First-principles data

At the r²SCAN+rVV10 level, La2BNI2 (Cm) shows a calculated VBM–CBM gap of 0.00 eV.
According to HSE06, cubic argentous oxide has a mean atomic volume of 18.3 A^3/atom. Measurements on it find a volume of 17.50 Å³/atom (diffraction).
According to r2SCAN, KAlS2 (P-43m) has a ΔEf of -1.37 eV/atom.
At the PBE level, Pt3V (P63/mmc) (spin polarisation off) shows a ΔEf of -0.44 eV/atom. Experiment gives Pt3V (I4/mmm) a formation enthalpy of -110 kJ/mol, or -0.284 eV/atom (direct synthesis calorimetry at 1473 K).
At the r2SCAN level, Ni8Co8Ti6Si7 (Fm-3m) shows a density of 6.99 g/cm^3, a cohesive energy of the solid of 5.31 eV/atom and a DOS at EF of 0.608 per eV per atom.
At the PBE level, MnCaGe (P4/nmm) shows a density of 4.43 g/cm^3, a decomposition energy (negative if stable) of 37 meV per atom, a cohesive energy of the solid of 3.59 eV/atom and a DOS at EF of 0.17 per eV per atom.
At the r2SCAN level, Be3Pd2Rh (P4/mmm) shows a net magnetic moment μ of 0.00 μ_B/atom.
At the PBEsol, Reuss's bound at 300 K level, tetragonal lanthanum oxyfluoride shows a Reuss lower bound on the bulk modulus at T = 300 K from GGA-PBEsol of 109 GPa.
According to HSE06, YTlSe2 (P-3m1) has a calculated smallest direct gap of 2.53 eV and a density of 6.32 g/cm^3. Measurements on YTlSe2 (monoclinic) find a density of 6.34 g/cm³ (X-ray).
According to the RPA on formation and cohesion (on PBEsol's orbitals), zirconium dialuminide (Fd-3m) (remark: from hcp Zr) has a RPA formation energy of -0.56 eV/atom. In the lab, ZrAl2 (P63/mmc) shows a formation enthalpy of -169 kJ/mol (give or take 0.023, at 298 K, by solution calorimetry).
At the r²SCAN+rVV10 level, ZnBiNa3S4 (R3m) shows a decomposition energy (negative if stable) of 82 meV per atom.
According to DD-RSH-CAM, BeNaP (P4/nmm) has a calculated DD-RSH-CAM Eg(min. direct) − Eg(fundamental) of 0.06 eV.
According to r²SCAN+rVV10, CaRb2H4 (I4/mmm) has a mean atomic volume of 20.8 A^3/atom. Measurements on it find a volume of 21.43 Å³/atom (diffraction).
According to HSE06, GaInBi2O6 (Pm) has a calculated smallest direct gap of 3.99 eV.
At the r²SCAN+U+rVV10 fit to orders level, Fe2OBr4 (C2/m) (transition: Néel) shows a θCW (fit to energies of magnetic configurations) of -840 K.
According to r2SCAN, Ba4CuO5 (P21/m) has a maximum magnetic moment on an individual atom of 0.50 Bohr magnetons, a μ0M of 0.00 T and an energy by which FM order is favored over the best competing order of -88 meV per magnetic atom.
At the r²SCAN+U level, NiAgRb2F5 (P4/mmm) shows a calculated VBM–CBM gap of 2.36 eV.
According to PBEsol, Ga2Rh3La (P6/mmm) has a net magnetic moment μ of 0.00 μ_B/atom.
At the r2SCAN level, Au5K3 (P63/mmc) shows a density of 9.00 g/cm^3, a cohesive energy of the solid of 2.78 eV/atom and a DOS at EF of 0.299 per eV per atom.
At the r2SCAN level, Cu3CaBaO5 (Cmmm) shows a mean atomic volume of 13.3 A^3/atom.
At the PBE level, TlBSe2 (C2/m) shows a density of 6.00 g/cm^3, a decomposition energy (negative if stable) of 44 meV per atom and a cohesive energy of the solid of 3.60 eV/atom.
According to r²SCANh, Cu2La2SrO6 (I4/mmm) has a r²SCANh bandgap Eg of 2.09 eV and a ΔEg (smallest vertical gap minus band gap, r²SCANh) of 0.38 eV.
At the PBE level, Heusler Co2MnSi (Fm-3m) shows a maximum magnetic moment on an individual atom of 2.89 Bohr magnetons, a μ0M of 1.31 T, a magnitude of the spin polarization at the Fermi level of 100 % and an energy by which FM order is favored over the best competing order of 103 meV per magnetic atom. Experiment gives it an ordered moment of 3.57 μB (Heusler, for Mn) and a saturation magnetisation of 1.27 T (full Heusler).
According to r²SCAN+rVV10, TaCuK2Se4 (Fddd) has a mean atomic volume of 28.5 A^3/atom. Experimentally, it has a volume of 28.92 Å³/atom (293 K, diffraction).
According to PBE, lead titanium oxide (P4122) has a calculated smallest direct gap of 2.09 eV.
At the r2SCAN level, TcCoO3 (C2/c) shows a density of 6.50 g/cm^3, a decomposition energy (negative if stable) of 71 meV per atom and a cohesive energy of the solid of 5.31 eV/atom.
At the r²SCAN+U level, Co3MnF12 (P-1) shows a calculated VBM–CBM gap of 1.00 eV.
According to HSE06, calcium orthotellurate (R3) has a calculated smallest direct gap of 5.56 eV.
At the r²SCAN+U level, FeSi2O6H (C2) (remark: the magnetic order is undecided) shows a net magnetic moment μ of 0.50 μ_B/atom.
According to r²SCAN+rVV10, Mn2CsNS (I4mm) has a ΔEf of -0.84 eV/atom.
At the r2SCAN level, Li2SiAs2 (P212121) shows a mean atomic volume of 19.2 A^3/atom.
At the r2SCAN level, CrYOSe2 (C2/m) shows a density of 5.94 g/cm^3, a decomposition energy (negative if stable) of 36 meV per atom, a cohesive energy of the solid of 5.19 eV/atom and a DOS at EF of 0.04 per eV per atom.